Simulation summary

r2SCAN run on Sc8CAs3S3 (R-3m, no. 166), P-on-As substitution (P(As)), site fraction 1/6 finished: a-axis lattice constant = 7.417 angstrom, c-axis lattice parameter = 18.35 angstrom, mean dopant–neighbour distance over the 6 closest atoms = 2.601 angstrom, ΔV_atom/V_atom = -0.672 %
PBEsol run on ScRh2CoC (P4/mmm, no. 123), Fe-on-Co substitution (Fe(Co)), site fraction 1/6 finished: a-axis lattice constant = 4.058 angstrom, c-axis lattice parameter = 3.761 angstrom, mean dopant–neighbour distance over the 2 closest atoms = 1.876 angstrom, ΔV_atom/V_atom = 0.066 %
PBEsol run on PdTl2F6 (Fm-3m, no. 225), In-on-Tl substitution (In(Tl)), site fraction 1/8 finished: a-axis lattice constant = 8.524 angstrom, mean dopant–neighbour distance over the 12 closest atoms = 3.014 angstrom, ΔV_atom/V_atom = -0.212 %
r2SCAN run on Hf2Te3 (R-3), P substituting for Te, 1 in 18 finished: a-axis lattice constant = 6.983 angstrom, c-axis lattice parameter = 19.75 angstrom, mean dopant–neighbour distance over the 4 closest atoms = 2.582 angstrom, ΔV_atom/V_atom = -1.048 %
r2SCAN run on LiBaBi (P63/mmc), Sn substituting for Bi, 1 in 8 finished: a-axis lattice constant = 5.021 angstrom, c-axis lattice parameter = 9.235 angstrom, ΔV_atom/V_atom = -0.057 %
r2SCAN run on Cu3Au-type VIr3, Na-on-vanadium substitution (Na(V)), site fraction 1/8 finished: a-axis lattice constant = 3.817 angstrom, mean dopant–neighbour distance over the 12 closest atoms = 2.759 angstrom, ΔV_atom/V_atom = 0.619 %
r2SCAN run on Mg6LaIn2 (P4/mmm, no. 123), Cd-on-In substitution (Cd(In)), site fraction 1/8 finished: a-axis lattice constant = 4.626 angstrom, c-axis lattice parameter = 10.42 angstrom, mean dopant–neighbour distance over the 5 closest atoms = 2.803 angstrom, ΔV_atom/V_atom = -0.272 %
r2SCAN run on In5PAs2Sb2 (Imm2, no. 44), Al-on-In substitution (Al(In)) (next to 2 P and 2 Sb), 20% Al-doped finished: a-axis lattice constant = 4.339 angstrom, unit-cell parameter b = 21.84 angstrom, c-axis lattice parameter = 6.162 angstrom, mean dopant–neighbour distance over the 4 closest atoms = 2.570 angstrom, ΔV_atom/V_atom = -4.060 %
HSE06 run on K2SiP2 (Ibam) finished: a-axis lattice constant = 6.897 angstrom, unit-cell parameter b = 12.97 angstrom, c-axis lattice parameter = 6.109 angstrom; vs experiment: a = 6.867 Å (quoted from Eisenmann and Somer, on the paper's own axes)
HSE06 run on Mg2CdZn5O8 (R3m) finished: a-axis lattice constant = 3.262 angstrom, c-axis lattice parameter = 64.59 angstrom
rVV10 run on gamma-InSe finished: a-axis lattice constant = 4.130 angstrom, c-axis lattice parameter = 25.00 angstrom; vs experiment: a = 4.001 Å (γ, single crystal)
r2SCAN run on CdHg6SeTe6 (Imm2, no. 44), In-on-Hg substitution (In(Hg)) (site 1 of 3), site fraction 1/12 finished: a-axis lattice constant = 4.592 angstrom, unit-cell parameter b = 32.63 angstrom, c-axis lattice parameter = 6.525 angstrom, mean dopant–neighbour distance over the 4 closest atoms = 2.841 angstrom, ΔV_atom/V_atom = 1.127 %
r2SCAN run on Nb3In (Pm-3n, no. 223), Ti-on-Nb substitution (Ti(Nb)), site fraction 1/24 finished: a-axis lattice constant = 5.305 angstrom, mean dopant–neighbour distance over the 14 closest atoms = 3.087 angstrom, ΔV_atom/V_atom = -0.080 %
r2SCAN run on Ti3Co2Al3 (P-62m) finished: a-axis lattice constant = 6.735 angstrom, c-axis lattice parameter = 2.948 angstrom
r2SCAN run on GaAlSb2 (P-4m2, no. 115), Hg-on-Ga substitution (Hg(Ga)) (site 1 of 2), site fraction 1/6 finished: a-axis lattice constant = 4.352 angstrom, c-axis lattice parameter = 18.71 angstrom, mean dopant–neighbour distance over the 4 closest atoms = 2.777 angstrom, ΔV_atom/V_atom = 1.272 %
r2SCAN run on Li2CdSiS4 (I-4, no. 82) finished: a-axis lattice constant = 5.622 angstrom, c-axis lattice parameter = 10.55 angstrom
HSE06 run on MgAl2Se4 (P-42m), As substituting for Se, 1 in 16 finished: a-axis lattice constant = 5.457 angstrom, c-axis lattice parameter = 6.004 angstrom, mean dopant–neighbour distance over the 3 closest atoms = 2.490 angstrom, ΔV_atom/V_atom = 0.710 %
PBEsol run on Sr3Cu2Fe2As4 (P-3m1, no. 164), Eu-on-Sr substitution (Eu(Sr)) (next to 6 As and 6 Cu), site fraction 1/9 finished: a-axis lattice constant = 4.080 angstrom, c-axis lattice parameter = 15.63 angstrom, mean dopant–neighbour distance over the 12 closest atoms = 3.176 angstrom, ΔV_atom/V_atom = -0.661 %
r2SCAN run on HfTiGe (P31m, no. 157), Ta-on-Hf substitution (Ta(Hf)), site fraction 1/9 finished: a-axis lattice constant = 7.025 angstrom, c-axis lattice parameter = 3.679 angstrom, mean dopant–neighbour distance over the 11 closest atoms = 2.941 angstrom, ΔV_atom/V_atom = -1.035 %
PBEsol run on Ba2N2At (P-1), Ca substituting for Ba, 1 in 12 finished: a-axis lattice constant = 4.390 angstrom, unit-cell parameter b = 7.269 angstrom, c-axis lattice parameter = 8.673 angstrom, mean dopant–neighbour distance over the 5 closest atoms = 2.536 angstrom, ΔV_atom/V_atom = -1.755 %
r2SCAN run on Cd5Zn3Se6Te2 (R3m, no. 160), Mg-on-Zn substitution (Mg(Zn)) (site 1 of 3), site fraction 1/9 finished: a-axis lattice constant = 4.285 angstrom, c-axis lattice parameter = 84.92 angstrom, mean dopant–neighbour distance over the 4 closest atoms = 2.684 angstrom, ΔV_atom/V_atom = 0.609 %
HSE06 run on RbNbAsO5Cl (P4/nmm), Mo substituting for Nb, 1 in 4 finished: a-axis lattice constant = 6.673 angstrom, c-axis lattice parameter = 7.859 angstrom, mean nearest-neighbor distance d_NN of the dopant site = 1.648 angstrom, ΔV_atom/V_atom = -0.773 %
PBEsol run on BaSrSn2Se4 (P2/m, no. 10), Bi-on-Sn substitution (Bi(Sn)) (site 1 of 2), site fraction 1/8 finished: a-axis lattice constant = 7.702 angstrom, unit-cell parameter b = 4.387 angstrom, c-axis lattice parameter = 7.513 angstrom, mean dopant–neighbour distance over the 6 closest atoms = 3.073 angstrom, ΔV_atom/V_atom = 0.357 %
PBEsol run on Ca4Ag3Bi8 (P-4m2, no. 115) finished: a-axis lattice constant = 4.637 angstrom, c-axis lattice parameter = 19.04 angstrom
r2SCAN run on Mg2Zn5FeSe4Te4 (P3m1, no. 156), middle dopant–dopant configuration finished: a-axis lattice constant = 8.415 angstrom, c-axis lattice parameter = 13.97 angstrom, minimum distance between the two iron atoms = 5.776 angstrom
r2SCAN run on Nb4SnSe8 (F-43m, no. 216), Sb-on-Sn substitution (Sb(Sn)), site fraction 1/4 finished: a-axis lattice constant = 10.68 angstrom, mean dopant–neighbour distance over the 4 closest atoms = 2.703 angstrom, ΔV_atom/V_atom = 0.805 %
r2SCAN run on Mg9In2Al (P4/mmm, no. 123), Ga-on-Mg substitution (Ga(Mg)) (site 1 of 4), site fraction 1/36 finished: a-axis lattice constant = 4.440 angstrom, c-axis lattice parameter = 13.13 angstrom, mean dopant–neighbour distance over the 12 closest atoms = 3.049 angstrom, ΔV_atom/V_atom = -0.652 %
r2SCAN run on MgLaPd (P-62m, no. 189) finished: a-axis lattice constant = 7.757 angstrom, c-axis lattice parameter = 4.153 angstrom; vs experiment: a = 7.718 Å (ZrNiAl type)
r2SCAN run on Cd2SnSe4 (I-42m, no. 121), Au-on-Cd substitution (Au(Cd)), site fraction 1/10 finished: a-axis lattice constant = 6.154 angstrom, c-axis lattice parameter = 11.05 angstrom, mean dopant–neighbour distance over the 4 closest atoms = 2.574 angstrom, ΔV_atom/V_atom = -0.387 %
r2SCAN run on WC-type MoN (P-6m2, no. 187), Sc-on-Mo substitution (Sc(Mo)), 25% Sc-doped finished: a-axis lattice constant = 2.898 angstrom, c-axis lattice parameter = 2.814 angstrom, mean dopant–neighbour distance over the 6 closest atoms = 2.213 angstrom, ΔV_atom/V_atom = 1.784 %
r2SCAN run on Ca2LaFeO6 (R-3, no. 148), Co-on-Fe substitution (Co(Fe)), site fraction 1/4 (remark: not the ground state) finished: a-axis lattice constant = 5.828 angstrom, c-axis lattice parameter = 13.42 angstrom, mean dopant–neighbour distance over the 6 closest atoms = 1.865 angstrom, ΔV_atom/V_atom = -0.163 %
PBEsol run on Ag2Te2Se (P-1, no. 2) finished: a-axis lattice constant = 4.108 angstrom, unit-cell parameter b = 4.136 angstrom, c-axis lattice parameter = 8.872 angstrom